Simulation summary

## PtPd3Si4 in Pm, +1.2% biaxial strain in the (010) plane
DFT (r2SCAN) results
volume: 15 Å³/atom

## MgScGaC2 in P-4m2
DFT-LDA results
volume: 14 Å³/atom

## ZrW2TiSi4 in Pmm2, at a pressure of 8 GPa
PET-OMat-S (machine-learned potential) results
volume: 15 Å³/atom

## Ta6NbC7 in Immm, biaxial ε_∥ = -1%, (001) plane
DFT (PBEsol) results
volume: 11 Å³/atom

## Sr2SO in P4/mmm
vdW-DF-C09 results
volume: 23 Å³/atom

## CdSnO3 in C2/m
DFT (PBEsol) results
volume: 14 Å³/atom

## NiAuSi4 in P4/mmm
DFT (PBEsol) results
volume: 15 Å³/atom

## Zr3CN in R-3
PET-MAD-S 1.6 (machine-learned potential) results
volume: 15 Å³/atom

## Cs2PbSnBr6 in P4/mmm, P4/mmm order with 67% unlike pairs
SevenNet-l3i5 (machine-learned potential) results
volume: 42 Å³/atom

## NbVO5 in Pmn2_1
DFT (PBE) results
volume: 14 Å³/atom

## CrVAs2Cl2 in P-6m2, under uniaxial strain of +0.5% in the [11-20] direction
rev-vdW-DF2 results
volume: 18 Å³/atom

## LiMg2 in P6_3/mmc, under uniaxial strain of +2% in the [0001] direction
DFT (PBE) results
volume: 22 Å³/atom

## 2H-GaP
DFT (r2SCAN) results
volume: 20 Å³/atom
experiment: GaP (F-43m): volume = 20.24 Å³/atom (diffraction)

## Hf3NbN4 in C2/m, C2/m-ordered, unlike-pair fraction 46%
DFT (PBE) results
volume: 11 Å³/atom

## In2GaAlSe6 in R3
DFT (r2SCAN) results
volume: 23 Å³/atom

## HfZr3Se8 in P1
MACE-MPA-0 (machine-learned potential) results
volume: 23 Å³/atom

## CuPt-ordered In0.5Al0.5P in R3m
DFT-LDA results
volume: 23 Å³/atom

## L12 Ni3Pt in Pm-3m
DFT (PBE) results
volume: 12 Å³/atom

## Mn3Co3Ni2 in P4mm
MEAM (force field) results
volume: 11 Å³/atom

## Co3Al5 in Pm
PET-OMat-S (machine-learned potential) results
volume: 13 Å³/atom

## Pb2HfNbO6 in P4/mmm, biaxial ε_∥ = -0.75%, (001) plane
optB88-vdW results
volume: 14 Å³/atom

## Au6GaAlF12 in R-3m
DFT (PBEsol) results
volume: 14 Å³/atom

## NbO2 in I4_1/amd, biaxial ε_∥ = +1.5%, (001) plane
DFT (PBEsol) results
volume: 12 Å³/atom
experiment: unstrained NbO2 (I41/a): volume = 11.59 Å³/atom (diffraction)

## ordered Sc0.5In0.5N in R-3m, biaxial ε_∥ = +2%, (0001) plane
DFT (PBEsol) results
volume: 12 Å³/atom